brannerite-type ZnV2O6: calculated and measured properties

Bulk modulus. Calculations give 103 GPa with r2SCAN+rVV10, 60.7 GPa with DFT-r2SCAN and 62 GPa with r2SCAN+U. Experiment gives 129 GPa (monoclinic ambient phase, 300 K, high-pressure synchrotron powder XRD).

Direct gap. Calculations give 3.82 eV with DFT-HSE06, 2.22 eV with DFT-PBEsol, 2.30 eV with vdW-DF-cx, 3.92 eV with GW (G0W0 from PBEsol), 2.71 eV with mBJ, 4.14 eV with HSE12, 2.65 eV with DFT-r2SCAN, 2.21 eV with optB88-vdW, 3.61 eV with GLLB-SC, 2.67 eV with r2SCAN+U, 2.24 eV with DFT-PBE, 3.64 eV with r2SCANh, 2.15 eV with DFT (LDA) and 4.07 eV with GW (G0W0 from r2SCAN). Experiment gives 2.6 eV (smallest direct gap, powder, diffuse reflectance).

Band gap. Calculations give 2.49 eV with r2SCAN+rVV10, 2.62 eV with DFT-r2SCAN, 2.25 eV with vdW-DF-cx, 2.66 eV with mBJ, 4.05 eV with GW (G0W0 from r2SCAN), 4.09 eV with HSE12, 3.86 eV with GW (G0W0 from PBEsol), 2.64 eV with r2SCAN+U, 4.00 eV with DD-r2SCANH with spin-orbit coupling, 3.57 eV with GLLB-SC, 2.18 eV with DFT-PBE, 2.06 eV with DFT (LDA), 2.19 eV with PW91 and 2.17 eV with DFT-PBEsol. Experiment gives 2.09 eV (powder, diffuse reflectance).